First-principles data

Task: estimate the r²SCAN shifted to the HSE06 gap result for La₄Al₆O₁₅ (C2/c).
Answer: refractive index at 589 nm (along b) 1.81, refractive index at 589 nm (at 27° from a) 1.82 and refractive index at 589 nm (at 31° from c) 1.83

Task: estimate the r²SCAN+U shifted to the HSE06 gap result for Ba4Mn3TiO12 (R-3m).
Answer: refractive index at 589 nm (across c) 2.34 and refractive index at 589 nm (along c) 2.46

Q: What does r²SCAN shifted to the HSE06 gap give for Na₂SiN₂ (Ibam)?
A: The refractive index at 589 nm (along a) is 1.88, the refractive index at 589 nm (along b) is 1.82 and the refractive index at 589 nm (along c) is 1.95.

Q: What does r²SCAN+rVV10 shifted to the HSE06 gap give for Cs₂LiScI₆ (P3̄m1)?
A: The refractive index at 589 nm (across c) is 2.08 and the refractive index at 589 nm (along c) is 2.09.

Task: estimate the r²SCAN+rVV10 shifted to the HSE06 gap result for SnSe₅ (C2/m).
Answer: refractive index at 589 nm (perpendicular to the ab plane) 5.52, refractive index at 589 nm (along a) 5.28 and refractive index at 589 nm (along b) 6.26

Task: estimate the r²SCAN+U shifted to the HSE06 gap result for ZnNi2O4 (Cm).
Answer: refractive index at 589 nm (at 15° from c) 2.98, refractive index at 589 nm (along b) 3.22 and refractive index at 589 nm (at 16° from a) 3.40

Task: estimate the r²SCAN+U shifted to the HSE06 gap result for Li₂Mn₃SbO₈ (C2/m).
Answer: refractive index at 589 nm (at 6° from c) 2.05, refractive index at 589 nm (along b) 2.09 and refractive index at 589 nm (nearly perpendicular to the bc plane) 2.28

Q: What does r²SCAN+U+rVV10 shifted to the HSE06 gap give for C12H24Cl2N4NiO18Sr2 (P-1)?
A: The refractive index at 589 nm (at 31° from b) is 1.55, the refractive index at 589 nm (at 43° from a) is 1.71 and the refractive index at 589 nm (at 18° from c) is 1.77.

Q: What does r²SCAN+U shifted to the HSE06 gap give for Ba₂CrF₆ (P2₁/c)?
A: The refractive index at 589 nm (at 29° from a) is 1.50, the refractive index at 589 nm (along b) is 1.53 and the refractive index at 589 nm (at 60° from c) is 1.53.

Q: What does r²SCAN shifted to the HSE06 gap give for RbNH₂SO₃ (Pbca)?
A: The refractive index at 589 nm (along a) is 1.58, the refractive index at 589 nm (along b) is 1.57 and the refractive index at 589 nm (along c) is 1.56.

Q: What does r²SCAN shifted to the HSE06 gap + spin-orbit coupling give for BaAgBiTe₃ (P2₁/m)?
A: The refractive index at 589 nm (along b) is 3.93, the refractive index at 589 nm (nearly perpendicular to the bc plane) is 3.87 and the refractive index at 589 nm (at 9° from c) is 4.39.

Task: estimate the r²SCAN shifted to the HSE06 gap + spin-orbit coupling result for AgBi2CuO2Se2 (P-4m2).
Answer: refractive index at 589 nm (across c) 3.88 and refractive index at 589 nm (along c) 4.21

Task: estimate the r²SCAN+U shifted to the HSE06 gap result for BiNiF5 (C2/c).
Answer: refractive index at 589 nm (along c) 1.65, refractive index at 589 nm (along b) 1.65 and refractive index at 589 nm (perpendicular to the bc plane) 1.69

Q: What does r²SCAN+U shifted to the HSE06 gap give for MnTiO3 (R-3c)?
A: The refractive index at 589 nm (across c) is 2.47 and the refractive index at 589 nm (along c) is 2.44.
Measurements on MnTiO3 (R-3) find a refractive index of 2.21 (at 589 nm, along c). Measurements on MnTiO3 (trigonal, R-3) find a refractive index of 2.47 (single crystal, at 589 nm, in the basal plane).

Q: What does r²SCAN+rVV10 shifted to the HSE06 gap give for C₃H₅ClCu₂N₄S (C2/c)?
A: The refractive index at 589 nm (along b) is 1.85, the refractive index at 589 nm (at 32° from c) is 1.95 and the refractive index at 589 nm (at 45° from a) is 2.00.

Task: estimate the r²SCAN+rVV10 shifted to the HSE06 gap result for FeVSe2 (P21/c).
Answer: refractive index at 589 nm (at 13° from a) 3.39, refractive index at 589 nm (at 15° from c) 4.27 and refractive index at 589 nm (along b) 3.82

Task: estimate the r²SCAN+rVV10 shifted to the HSE06 gap result for W(BO₃)₂ (C2/m).
Answer: refractive index at 589 nm (perpendicular to the ab plane) 1.90, refractive index at 589 nm (along a) 2.16 and refractive index at 589 nm (along b) 2.16

Task: estimate the r²SCAN+rVV10 shifted to the HSE06 gap result for Ca₈As₅I (I4̄).
Answer: refractive index at 589 nm (across c) 3.25 and refractive index at 589 nm (along c) 3.29

Q: What does r²SCAN+rVV10 shifted to the HSE06 gap give for C₁₈H₁₆N₁₄O₂Zn (P1̄)?
A: The refractive index at 589 nm (at 34° from a) is 1.58, the refractive index at 589 nm (at 40° from b) is 1.93 and the refractive index at 589 nm (at 50° from b) is 2.23.

Task: estimate the r²SCAN+rVV10 shifted to the HSE06 gap result for C₂₂H₂₄O₁₆Sm₂ (P1̄).
Answer: refractive index at 589 nm (at 10° from a) 1.58, refractive index at 589 nm (at 31° from b) 1.81 and refractive index at 589 nm (at 41° from c) 1.83

Task: estimate the r²SCAN+rVV10 shifted to the HSE06 gap result for W₂MoTe₂Se₄ (P3m1).
Answer: refractive index at 589 nm (across c) 4.71 and refractive index at 589 nm (along c) 3.46

Task: estimate the r²SCAN+U shifted to the HSE06 gap result for CoPO₄ (Pna2₁).
Answer: refractive index at 589 nm (along a) 1.85, refractive index at 589 nm (along b) 1.80 and refractive index at 589 nm (along c) 1.72

Task: estimate the r²SCAN shifted to the HSE06 gap + spin-orbit coupling result for Cs₂UF₈ (Imm2).
Answer: refractive index at 589 nm (along a) 1.64, refractive index at 589 nm (along b) 1.66 and refractive index at 589 nm (along c) 1.61

Task: estimate the r²SCAN shifted to the HSE06 gap result for BaPdF₅ (P1̄).
Answer: refractive index at 589 nm (at 32° from a) 1.76, refractive index at 589 nm (at 47° from b) 1.80 and refractive index at 589 nm (at 30° from c) 2.84